Computed values

monoclinic AlBN₂ [Pm], +1.8% shear strain between [010] and [100]
functional: PBEsol on HSE06 bands + spin-orbit coupling
directionally averaged electron mobility at 300 K: 142.4 cm²/Vs

trigonal ordered In₀.₅Ga₀.₅N [P3m1], +1.2% biaxial strain in the (0001) plane
functional: PBEsol on HSE06 bands + spin-orbit coupling
directionally averaged electron mobility at 300 K: 1741 cm²/Vs
electron mobility (strain-plane average, 300 K): 1696 cm²/Vs
electron mobility μ⊥ (perpendicular to the strained plane, T = 300 K): 1830 cm²/Vs
isotropically averaged hole mobility (T = 300 K): 46.23 cm²/Vs
hole mobility at 300 K averaged over directions in the strained plane: 53.21 cm²/Vs
300 K hole mobility in the direction normal to the strained plane: 32.26 cm²/Vs

CuAu-ordered Ga₀.₅Al₀.₅N
functional: PBEsol on HSE06 bands + spin-orbit coupling
remark: doubtful
directionally averaged electron mobility at 300 K: 1051 cm²/Vs
μe in the basal plane at 300 K: 1118 cm²/Vs
electron mobility (strain-plane average, 300 K): 1118 cm²/Vs
lab value: Ga0.5Al0.5N (alloy, P63mc): electron mobility 74 cm²/(V s) (film, 4.4e+18 carriers per cm³, n-type, Si-In co-doped)

zinc-blende AlP [F-43m], -1% biaxial strain in the (001) plane
functional: PBEsol on HSE06 bands + spin-orbit coupling
directionally averaged electron mobility at 300 K: 595.0 cm²/Vs
electron mobility (strain-plane average, 300 K): 519.0 cm²/Vs
electron mobility μ⊥ (perpendicular to the strained plane, T = 300 K): 747.2 cm²/Vs
isotropically averaged hole mobility (T = 300 K): 133.7 cm²/Vs
hole mobility at 300 K averaged over directions in the strained plane: 140.2 cm²/Vs
300 K hole mobility in the direction normal to the strained plane: 120.7 cm²/Vs
lab value: unstrained AlP (zincblende, F-43m): electron mobility 80 cm²/(V s) (300 K, high purity)

zinc blende ZnSe
functional: PBEsol on HSE06 bands + spin-orbit coupling
directionally averaged electron mobility at 300 K: 797.9 cm²/Vs
electron mobility (strain-plane average, 300 K): 797.9 cm²/Vs
electron mobility μ⊥ (perpendicular to the strained plane, T = 300 K): 797.9 cm²/Vs
isotropically averaged hole mobility (T = 300 K): 77.67 cm²/Vs
hole mobility at 300 K averaged over directions in the strained plane: 77.67 cm²/Vs
300 K hole mobility in the direction normal to the strained plane: 77.67 cm²/Vs
lab value: electron mobility 600 cm²/(V s) (295 K), hole mobility 28 cm²/(V s) (zincblende, 300 K, intrinsic)

cubic gallium phosphide, -0.75% biaxial strain in the (001) plane
functional: PBEsol on HSE06 bands + spin-orbit coupling
directionally averaged electron mobility at 300 K: 351.7 cm²/Vs
electron mobility (strain-plane average, 300 K): 286.2 cm²/Vs
electron mobility μ⊥ (perpendicular to the strained plane, T = 300 K): 482.6 cm²/Vs
isotropically averaged hole mobility (T = 300 K): 307.2 cm²/Vs
hole mobility at 300 K averaged over directions in the strained plane: 320.6 cm²/Vs
300 K hole mobility in the direction normal to the strained plane: 280.6 cm²/Vs
lab value: unstrained GaP (F-43m): electron mobility 190 cm²/(V s) (300 K, Hall mobility, highest experimental value); unstrained GaP (zincblende, F-43m): hole mobility 150 cm²/(V s) (300 K)

zinc-blende AlAs [F-43m], -0.5% uniaxial strain along [111]
functional: PBEsol on HSE06 bands + spin-orbit coupling
directionally averaged electron mobility at 300 K: 460.3 cm²/Vs
electron mobility along the stress direction at 300 K: 438.2 cm²/Vs
μn (⊥ stress, avg., 300 K): 471.3 cm²/Vs
isotropically averaged hole mobility (T = 300 K): 224.9 cm²/Vs
μh along the stress axis at 300 K: 377.9 cm²/Vs
300 K mobility of holes averaged over directions perpendicular to the stress: 148.5 cm²/Vs
lab value: AlAs (F-43m): electron mobility 280 cm²/(V s) (300 K, weak doping limit); unstrained AlAs (F-43m): hole mobility 200 cm²/(V s) (291 K)

tetragonal GeO₂ (germanium dioxide) [I4₁/amd]
functional: PBEsol on HSE06 bands + spin-orbit coupling
directionally averaged electron mobility at 300 K: 374.3 cm²/Vs
μe in the basal plane at 300 K: 367.7 cm²/Vs
c-axis electron mobility at 300 K: 387.5 cm²/Vs

wurtzite cadmium sulfide [P6₃mc]
functional: PBEsol on HSE06 bands + spin-orbit coupling
directionally averaged electron mobility at 300 K: 382.0 cm²/Vs
μe in the basal plane at 300 K: 389.7 cm²/Vs
c-axis electron mobility at 300 K: 366.5 cm²/Vs
isotropically averaged hole mobility (T = 300 K): 25.04 cm²/Vs
μh (⊥ c, 300 K): 27.63 cm²/Vs
hole drift mobility μp (∥ c, T = 300 K): 19.87 cm²/Vs
lab value: electron mobility 0.034 m²/(V s) (300 K, pure), electron mobility 265 cm²/(V s) (in the basal plane, 295 K, drift mobility, time of flight), electron mobility 300 cm²/(V s) (hexagonal, 300 K), hole mobility 50 cm²/(V s) (hexagonal, 300 K, highest reported), hole mobility 15 cm²/(V s) (in the basal plane, 295 K, drift mobility, time of flight), hole mobility 50 cm²/(V s) (wurtzite, 300 K)

wurtzite GaN [P63mc], at 3 GPa
functional: PBEsol on HSE06 bands + spin-orbit coupling
directionally averaged electron mobility at 300 K: 1557 cm²/Vs
μe in the basal plane at 300 K: 1636 cm²/Vs
c-axis electron mobility at 300 K: 1401 cm²/Vs
isotropically averaged hole mobility (T = 300 K): 61.30 cm²/Vs
μh (⊥ c, 300 K): 67.08 cm²/Vs
hole drift mobility μp (∥ c, T = 300 K): 49.75 cm²/Vs
lab value: GaN (P63mc) at ambient pressure: hole mobility 10 cm²/(V s); GaN (wurtzite, P63mc) at ambient pressure: electron mobility 1200 cm²/(V s) (bulk), electron mobility 1000 cm²/(V s), electron mobility 0.1 m²/(V s) (300 K), hole mobility 30 cm²/(V s)

B3 zinc oxide, at 5 GPa
functional: PBEsol on HSE06 bands + spin-orbit coupling
directionally averaged electron mobility at 300 K: 267.1 cm²/Vs
lab value: ZnO (adamantine, P63mc) at ambient pressure: electron mobility 200 cm²/(V s) (300 K, Hall mobility)

trigonal YScGaN₃ [P3m1]
functional: PBEsol on HSE06 bands + spin-orbit coupling
directionally averaged electron mobility at 300 K: 306.1 cm²/Vs
μe in the basal plane at 300 K: 304.3 cm²/Vs
c-axis electron mobility at 300 K: 309.9 cm²/Vs
isotropically averaged hole mobility (T = 300 K): 148.4 cm²/Vs
μh (⊥ c, 300 K): 64.84 cm²/Vs
hole drift mobility μp (∥ c, T = 300 K): 315.6 cm²/Vs